Simulation summary

* Sr4SiGeO8 [Cmmm]: PBEsol energy of formation -2.76 eV per atom
* orthorhombic Nb3SeS [Cmcm]: rev-vdW-DF2 energy of formation -0.74 eV per atom
* tetragonal SrRuP [P4/nmm]: HSE06 (remark: doubtful: it includes the strain energy of another functional's geometry) energy of formation -0.98 eV per atom
* orthorhombic NbWS3Te [Pmm2]: rVV10 energy of formation -0.80 eV per atom
* tetragonal Ti4Rh2Pt2Cu3AgAl4 [I-42m]: r²SCAN-L (remark: doubtful: it includes the strain energy of another functional's geometry) energy of formation -0.61 eV per atom
* rhombohedral LiBa5Nb4O15 [R-3m]: HSE06 energy of formation -2.95 eV per atom
* monoclinic LaRhGe [C2/m]: WC (remark: doubtful: it includes the strain energy of another functional's geometry) energy of formation -0.85 eV per atom
* BaAu3Bi3 [P63/m]: PET-MAD-S 1.6 (machine-learned potential) energy of formation -0.38 eV per atom
* Ca4FeNi2C5 [C2/m]: PBEsol (remark: not the ground state) energy of formation -0.13 eV per atom
* Sr2Ca2Sn3PbTe8 [C2/m]: PET-OMAD-S (machine-learned potential) energy of formation -0.95 eV per atom
* MgSnSi2O6 [R3]: rev-vdW-DF2 energy of formation -2.50 eV per atom
* PdCu2Ag6 [Immm]: N12 energy of formation 0.01 eV per atom
* tetragonal Pd2CoCuIn8 [I4/mmm]: r²SCAN+rVV10 energy of formation -0.24 eV per atom
* monoclinic Ge2SnF8 [C2/m]: r²SCAN+rVV10 energy of formation -2.43 eV per atom
* monoclinic Hf2ZrNbS8 [Pm], nanosheet, 1-layer-thick film: HSE06+D3(BJ) (remark: doubtful: it includes the strain energy of another functional's geometry) energy of formation -1.52 eV per atom
* monoclinic Ta2Nb3Te4 [Cm]: MACE-MPA-0 (machine-learned potential) energy of formation -0.30 eV per atom
* orthorhombic Mg2Zn2CdO5 [Imm2]: r2SCAN energy of formation -2.05 eV per atom
* trigonal Zr4CSb2As [P-3m1]: PET-OMAD-S (machine-learned potential) energy of formation -0.92 eV per atom
* monoclinic La2AsSe [C2/c]: PET-OMAD-S (machine-learned potential) energy of formation -1.70 eV per atom
* triclinic BeAg2SiTeSe3 [P1]: HSE06 energy of formation -0.45 eV per atom
* monoclinic Sb2SeTe2 [P2_1/m]: rVV10 energy of formation -0.15 eV per atom
* tetragonal RhGa3 [P4_2/mnm]: PET-MAD-S 1.6 (machine-learned potential) energy of formation -0.43 eV per atom [measured: formation enthalpy = -179 kJ/mol (by direct synthesis calorimetry)]
* GeSbTe3 [C2/m]: PET-OMat-S (machine-learned potential) energy of formation -0.08 eV per atom
* monoclinic Mg2TeO5 [C2/c]: PBEsol+D3 (remark: doubtful: it includes the strain energy of another functional's geometry) energy of formation -2.09 eV per atom